DFT results

Formula  Symmetry  System  Functional  Remark  Result  measured
Mo3P  I-42m, #121  -2.25% uniaxial deformation along [001]  PET-OMat-S (machine-learned potential)  -  strain energy per atom 6.023 meV per atom; uniaxial tensile stress (negative in compression) -6.084 GPa  -
BiRuTi2O6  R3, #146  -  PET-OMat-S (machine-learned potential)  -  elastic stiffness coefficient c44 61.93 GPa  -
ordered ZnSe0.8Te0.2  I-4m2, #119  strained +1.5% in shear between [110] and [001]  AM05  -  CBM effective mass 0.10 m_0  -
Li2HfCoP2  P-4m2, #115  -  DFT (PBE)  -  atomic volume 16.3 Å³/atom  -
SnGeO4  Pmn21  +1.12% shear strain between [001] and [100]  HSE06@PBE  -  theoretical E_gap 2.37 eV  -
MgNiTi2O6  R3, #146  -  DFT (PBEsol)  doubtful  CBM effective mass 2.92 m_0  -
Cd2InAl3O8  Cm  +1.5% biaxial strain in the (001) plane  DFT (PBEsol)  -  lattice parameter along the a axis 18.27 angstrom; lattice parameter b 3.249 angstrom; c-axis lattice parameter 5.505 angstrom; mass per unit volume 5.621 g/cm^3; average nearest-neighbor distance ⟨d_NN⟩ 1.955 angstrom; shortest In–neighbor distance in the first coordination shell 2.171 angstrom  -
PbCl2  Fm-3m  -  PBE0@PBE  -  theoretical minimum direct band gap 5.947 eV  PbCl2 (Pnma): band gap = 4.86 eV (probably a direct gap, at an unstated temperature, from optical spectra, on microcrystals embedded in NaCl)
BaGdBr5  C2/c, #15  -  PBE+U  -  net spin moment 1.00 μB per atom  -
Mg2GeZnO4  Amm2, #38  in the Mg2CdZnO4 lattice  DFT (PBEsol)  -  theoretical minimum direct band gap 1.968 eV  -
cubic BaTiO3  Pm-3m, #221  (001)-plane biaxial strain: +1.5%  optB86b-vdW  doubtful  hole eff. mass (directional harmonic avg.) 1.143 m_0  -
nitratine (NaNO3)  R-3c, #167  under 8 GPa  HSE06@PBE  -  theoretical E_gap 5.36 eV  -
BaPtSb  P-6m2, #187  -  RPBE  -  N(E) within ~0.2 eV of E_F 0.642 states/eV per atom  -
Hf4NbN5  I4/mmm, #139  (001)-plane biaxial strain: +1.5%  DFT (PBEsol)  -  N(E) within ~0.2 eV of E_F 0.344 states/eV per atom; strain energy per atom 10.48 meV per atom; average in-plane stress (σ_xx + σ_yy)/2 (tensile > 0) 9.853 GPa  -
KLaTi2O6  Amm2, #38  -  DFT (PBEsol)  doubtful  minimum optical phonon frequency ω_min at the Γ point (imaginary modes negative) 36.72 1/cm  -
Ga3AsSb2  I-4m2  -  MACE-MPA-0+D3(BJ) (machine-learned potential)  -  minimum optical phonon frequency ω_min at the Γ point (imaginary modes negative) 53.76 1/cm  -
La2PbTiO6  R-3, #148  (0001)-plane biaxial strain: +3.6%  DFT (PBE)  -  strain energy per atom 30.34 meV per atom; average in-plane stress (σ_xx + σ_yy)/2 (tensile > 0) 8.446 GPa  -
NaLaBiI  P4/mmm, #123  -  PBE+D3  -  formation energy from the elements -1.23 eV/atom  -
Ba2ZrPbO6  Fm-3m, #225  (111)-plane biaxial strain: +0.75%  DFT (PBEsol)  -  strain energy per atom 1.178 meV per atom; average in-plane stress (σ_xx + σ_yy)/2 (tensile > 0) 1.888 GPa  -
MgNiZn  Imma, #74  under 6 GPa  DFT (PBEsol)  -  first-shell Ni bond distance (max.) 2.857 angstrom; relative change in volume ΔV/V_0 -4.843 %  -
Sn3Ge2C9  R3m  -  vdW-DF2  -  N(E) within ~0.4 eV of E_F 0.123 states/eV per atom  -
Si2N2O  Cmc2_1, #36  +2% uniaxial deformation along [100]  DFT-LDA  -  first-shell Si bond distance (max.) 1.729 angstrom; avg. transverse strain ε_T -0.465 %  -
Sr2HfTiO6  P4mm  +4.5% biaxial strain in the (001) plane  MACE-MPA-0+D3(BJ) (machine-learned potential)  -  strain energy per atom 52.10 meV per atom; average in-plane stress (σ_xx + σ_yy)/2 (tensile > 0) 13.14 GPa  -
TaMo3S8  Imm2, #44  -  rev-vdW-DF2  -  formation energy from the elements -1.07 eV/atom  -